DFT results

MgAl2TiO6 [R3], -1.2% uniaxial strain along [0001] | r2SCAN meta-GGA | energy relative to the unstrained cell 1.360 meV/atom | uniaxial stress, positive in tension -3.908 GPa
Cl$_{4}$InOOs [#12] | DFT-LDA (remark: doubtful: it includes the strain energy of another functional's geometry) | formation energy -1.02 eV per atom
CdCu$_{2}$HfSe$_{2}$Te$_{2}$ [#42] | DFT (PBEsol) | lowest optical phonon at the zone centre (negative if imaginary) 34.75 cm⁻¹
Ge$_{3}$SnTa$_{4}$ [#6] | PET-OMat-S (machine-learned potential) | formation energy 0.19 eV per atom
Cu$_{4}$Ti$_{3}$Zr [#99], on the lattice of ZrTi3Au4 | DFT (PBEsol) | phonon-limited resistivity at 300 K 37.4 μΩ cm
zinc-blende GaAs [F-43m] | GFN1-xTB (tight binding) | volume 24.1 Å³ per atom; vs observed: volume = 22.59 Å³/atom (diffraction)
K$_{2}$Se$_{3}$Sn [#2] | r2SCAN meta-GGA | longest distance from Se to its first shell of neighbours 2.623 Å
TlCdRhCl6 [P312] | rMS-RPBEl | calculated smallest direct gap 2.220 eV
MoSe$_{4}$V [#187] | BEEF-vdW (remark: without LO-TO splitting) | highest zone-center phonon 341 cm⁻¹
AlIrMgZr [#216] | DFT-LDA | volume 16.0 Å³ per atom
BeCd$_{2}$MgTe$_{4}$ [#111], +0.8% biaxial strain in the (001) plane | HSE06 hybrid DFT | calculated band gap 2.33 eV
CaCuFTe [#129] | PBEsol+SOC | hole mass (harmonic mean over directions) 0.393 m_e | shear modulus (Hill average) 16.48 GPa | Young's modulus (Hill average) 45.55 GPa | elastic constant C11 121.3 GPa | elastic constant C12 33.71 GPa
TaAu [Cmme] | r2SCAN meta-GGA (remark: without LO-TO splitting) | highest zone-center phonon 184 cm⁻¹
AgAsCl$_{6}$Fr$_{2}$ [#225], +1.2% biaxial strain in the (001) plane | HSE06 hybrid DFT | calculated band gap 2.12 eV
Au$_{4}$In$_{3}$Zn [#123] | GAM | density of states within about 0.2 eV of the Fermi level 0.421 states/eV per atom
Co$_{4}$MnSc [#216], on the lattice of YMnCo4 | HSE06 hybrid DFT | magnetic moment 1.76 μB per atom
CIr [#194], on the lattice of IrB | rSCAN (remark: doubtful) | mean Fermi velocity 3.357 10⁵ m/s
Ag$_{2}$PSe$_{4}$ [#121] | r2SCAN+rVV10+SOC | volume 26.4 Å³ per atom
Rb2LiSbCl6 [Fm-3m] | evGW0@r2SCAN | calculated smallest direct gap 5.494 eV
Li2Mg2TlGaO6 [C2] | MACE-MPA-0 (machine-learned potential) | bulk modulus 113 GPa
AlAsGaN [#17], -1% biaxial strain in the (010) plane | r2SCAN meta-GGA | energy relative to the unstrained cell 1.684 meV/atom | mean in-plane stress, positive in tension -1.605 GPa
Br$_{2}$K$_{2}$ORb$_{2}$ [#139] | BLYP+D3 (remark: doubtful) | hole mass (harmonic mean over directions) 1.680 m_e
Ni$_{3}$W$_{4}$ [#191] | EAM (force field) | elastic constant C44 68.64 GPa | Poisson's ratio (Hill average) 0.298 | longitudinal speed of sound in a polycrystal 4.736 km/s | transverse speed of sound in a polycrystal 2.540 km/s | elastic Debye temperature 348.5 K
Ge$_{2}$SiTa$_{3}$Ti$_{3}$ [#189] | DFT (PBEsol) | formation energy -0.59 eV per atom